Calculated properties

At the r2SCAN+U+rVV10 level, orthorhombic Mn4AsCl5 in Imma, no. 74 shows a volume of 33.0 Å³ per atom.
At the DFT (r2SCAN) level, pyrargyrite (Ag3SbS3) in R3c, no. 161 shows a volume of 22.8 Å³ per atom. When it is measured, the volume is 21.91 Å³/atom (diffraction).
At the r2SCAN+rVV10 level, monoclinic CuAl2Cl8 in C2/m, no. 12 shows an energy of formation of -1.53 eV per atom.
According to r2SCANh, baddeleyite-type TiO2 in P21/c has a net moment of 0.00 μB per atom.